First-principles data

tetragonal ordered Ba0.5Sr0.5O (110) surface in P4/mmm, film 10.7 angstroms in thickness by PBE0@PBE → theoretical band gap 3.93 eV
rhombohedral BiSbTe3 in R3m, 2D sheet, 3 monolayers by DFT-HSE06 → theoretical band gap 0.55 eV
HfO2 in P42/nmc by WC → theoretical band gap 4.46 eV [measured: HfO2 (phase not stated): band gap 5.6 eV]
skippenite (Bi2Se2Te) in R-3m, 2D sheet, 1-layer-thick film by PBE0@PBE → theoretical band gap 2.30 eV [measured: bulk Bi2Se2Te (alloy, R-3m): band gap 0.25 eV (ARPES at 10-80 K)]